Calculated properties

Calculations on ordered Sn0.5Si0.5O2 (P-42_1m, #113) with DFT-PBEsol yield a bulk modulus of 229 GPa.
Calculations on Ni3PtSi4 (Pm, #6) (-1% (001) biaxial strain) with DFT-PBEsol yield a longest distance from Pt to its first shell of neighbours of 2.761 Å and a strain normal to the (001) plane of 1.033 %.
With SevenNet-l3i5+D3(BJ) (machine-learned potential), we obtain for Ni2In-type barium hydride an energy relative to the Pnma structure of 19.71 meV/atom.
Calculations on LiO7Rb3V2 (C222_1, #20) with DFT-r2SCAN yield a largest spin moment on one atom of 0.000 μB.
Calculations on AuScSn2O6 (Pmm2) (at 2.5 GPa) with DFT-PBEsol yield a volume of 13.1 Å³ per atom.
With DFT-PBEsol, we obtain for Cd3Ga2Pt3 (Pmm2, #25) (at p = 16 GPa) a lattice constant a of 4.346 Å, a lattice constant b of 5.559 Å, a lattice constant c of 4.991 Å, a density of 14.62 g/cm³, a mean distance to the nearest neighbour of 2.704 Å and a longest distance from Cd to its first shell of neighbours of 2.883 Å.
Calculations on CMoN4Ti4 (Imm2, #44) with DFT-PBE yield a volume of 9.8 Å³ per atom.
With r2SCAN+D3(BJ), we obtain for cubic STO (ε = +3% along [001], all other strain components zero) an energy relative to the unstrained cell of 10.88 meV/atom and a uniaxial stress, positive in tension of 9.331 GPa.
With DFT (LDA), we obtain for a 2D sheet of ordered MoS1.5Se0.5 a mean distance to the nearest neighbour of 2.414 Å, a height between the outermost atoms of 3.595 Å, a lattice constant a of 3.140 Å, a lattice constant b of 5.647 Å and a mean distance from the Mo site to its 6 nearest neighbours of 2.442 Å.
With DFT-PBEsol, we obtain for Ga2InN3 (Cm, #8) (+3% (001) biaxial strain) a volume of 13.2 Å³ per atom.
Calculations on TiVO4 (Cm) (-1.2% biaxial strain in the (010) plane) with MACE-MPA-0 (machine-learned potential) yield an energy relative to the unstrained cell of 2.696 meV/atom and a mean in-plane stress, positive in tension of -2.993 GPa.
Calculations on Ag2CaO2 (C2/c, #15) with revPBE (remark: doubtful) yield a hole mass (harmonic mean over directions) of 1.773 m_e.
Calculations on MgGeO3 (I4/mcm) (at 2.5 GPa) with rigid-ion Morse (force field) yield a volume of 9.7 Å³ per atom. Measurements on MgGeO3 (C2/c) at ambient pressure find a volume of 10.88 Å³/atom (293 K, diffraction).
With PET-OMat-S+D3(BJ) (machine-learned potential), we obtain for CdSCl (P21/m) a bulk modulus of 51 GPa.
Calculations on lithium bismuthate (R3c, #161) with DFT-PBE yield an electron effective mass of 0.49 electron masses.
With DFT-r2SCAN, we obtain for AuKS (Cmcm, #63) (-1.6% axial strain in the [001] direction) an electron effective mass of 0.47 electron masses.
With DFT-PBE, we obtain for PbSe3Sn2 (P-3m1, #164) a formation energy of -0.48 eV per atom.
With PET-MAD-S 1.6 (machine-learned potential), we obtain for LiPSe4Zn (I-4, #82) a shear modulus (Hill average) of 15.54 GPa, a Young's modulus (Hill average) of 39.34 GPa, an elastic constant C11 of 46.22 GPa, an elastic constant C12 of 12.42 GPa, an elastic constant C13 of 23.75 GPa and an elastic constant C33 of 40.82 GPa.
Calculations on wurtzite GaN (P63mc) with DFT-PBEsol yield a volume of 11.5 Å³ per atom. Experimentally, it has a volume of 11.52 Å³/atom (diffraction).
Calculations on ordered In0.5Ga0.5S0.5Se0.5 (P-6m2, #187) (-1% axial strain in the [1-100] direction) with PBE+D3 yield a volume of 25.7 Å³ per atom.
Calculations on a 2D sheet of S4SnTa (in the unit cell of TaSnSe4) with DFT-PBEsol yield a mean distance to the nearest neighbour of 2.507 Å, a height between the outermost atoms of 3.026 Å and a mean distance from the S site to its 3 nearest neighbours of 2.549 Å.
With DFT-r2SCAN, we obtain for a 2D sheet of S6Sn2V a work function of 6.24 eV.
With DFT-PBEsol, we obtain for indium (R-3m, #166) (remark: doubtful) a density of states within about 0.4 eV of the Fermi level of 0.421 states/eV per atom.
Calculations on rutile stannic oxide (P4_2/mnm, #136) with mBJ yield an electron effective mass of 0.29 electron masses. Measurements on it find an electron mass of 0.3 m_e (density-of-states).